First-principles data

formula & symmetry & system & theory & result & measured \\
\hline
tetragonal PbHgS2 & I-42d & - & SCAN & calculated Eg (direct) 1.512 eV & - \\
α-Bi2SeO5 & - & under biaxial strain of +4.5% in the (010) plane & DFT-LDA & calculated Eg (direct) 2.893 eV & - \\
wurtzite-derived Mg2PN3 & - & uniaxial strain ε = -1.2% along [010] & RS-DDH & calculated Eg (direct) 6.505 eV & - \\
ordered W0.5Mo0.5O3 & - & freestanding sheet & GW (G0W0@PBE) & calculated Eg (direct) 4.560 eV & - \\
C3Si & Pmma & - & r2SCANh & calculated Eg (direct) 1.651 eV & - \\
monoclinic CoPSe & P21/c & at p = 12 GPa & HSE06 hybrid DFT & calculated Eg (direct) 1.568 eV & - \\
scheelite-type CaMoO4 & - & +1.6% (100) biaxial strain, out-of-plane dimension fixed & HSEsol & calculated Eg (direct) 5.001 eV & unstrained CaMoO4 (I41/a): band gap 3.87 eV (powder, optical band gap) \\
chalcopyrite AgAlS2 & I-42d & +3% [110]/[001] shear strain & GW (G0W0@PBEsol) & calculated Eg (direct) 3.010 eV & unstrained AgAlS2 (I-42d): band gap 3.13 eV (single crystal, room-temperature gap) \\
C20H14N2 & P-1 & - & vdW-DF2 & calculated Eg (direct) 2.197 eV & - \\
monoclinic ordered NaBa0.5Sr0.5BO3 & Cm & under biaxial strain of -1% in the (100) plane & HSE06 hybrid DFT & calculated Eg (direct) 5.472 eV; reciprocal of the direction-averaged inverse hole effective mass 2.292 m0; strain energy Es 1.334 meV atom⁻¹; average in-plane stress (tensile positive) -1.474 GPa & - \\
monoclinic TlH2N & P21/m & under biaxial strain of +0.5% in the (001) plane & r2SCAN+rVV10 & calculated Eg (direct) 1.351 eV & - \\
Ga3In4As4Sb3 & R3m & at 2 GPa & HSE06 hybrid DFT & calculated Eg (direct) 0.613 eV & - \\
cubic Zr5SnN8 & F-43m & - & HSE06 hybrid DFT & calculated Eg (direct) 2.100 eV; reciprocal of the direction-averaged inverse hole effective mass 0.662 m0; G_VRH 102.6 GPa; E_VRH 265.9 GPa; elastic constant C11 321.5 GPa; elastic constant C12 163.8 GPa & - \\
monoclinic Hf2SnSe6 & C2/m & - & mTASK & calculated Eg (direct) 1.742 eV & - \\
orthorhombic Si2H6Cl5SeTa & Cmc21 & - & HSE06+D3 & calculated Eg (direct) 3.654 eV & - \\
rhombohedral InAl3BP5 & R3m & in the InAl3BAs5 lattice & DFT-LDA & calculated Eg (direct) 0.245 eV & - \\
Ti2Cl3Br3 & Amm2 & +3% biaxial strain in the (010) plane & BEEF-vdW & calculated Eg (direct) 0.270 eV & - \\
SnPtS4 & P3m1 & -1% biaxial strain in the (0001) plane & rev-vdW-DF2 & calculated Eg (direct) 1.441 eV & - \\
monoclinic C6Br6 & P21/c & in the C6I6 lattice & rVV10 & calculated Eg (direct) 2.239 eV & - \\
wolframite InTaO4 & - & uniaxial strain ε = -1% along [100] & LAK & calculated Eg (direct) 4.602 eV & - \\
rhombohedral Al3VO7 & R3m & in the Ga3VO7 lattice & GW (G0W0@r2SCAN) & calculated Eg (direct) 6.137 eV & - \\
trigonal BaAl2Zr2O8 & P-3 & - & HSEsol & calculated Eg (direct) 5.957 eV; reciprocal of the direction-averaged inverse hole effective mass 4.213 m0 & - \\
Zn2GeO4 & R-3 & -1% uniaxial strain along [0001] & HSE06 hybrid DFT & calculated Eg (direct) 4.051 eV; strain energy Es 0.750 meV atom⁻¹; uniaxial stress (tension positive) -1.770 GPa & unstrained Zn2GeO4 (R-3): band gap 4.9 eV (300 K) \\
triclinic C4H5N3O2 & P1 & uniaxial [100] strain of +3%, laterally clamped & DSH & calculated Eg (direct) 5.271 eV & - \\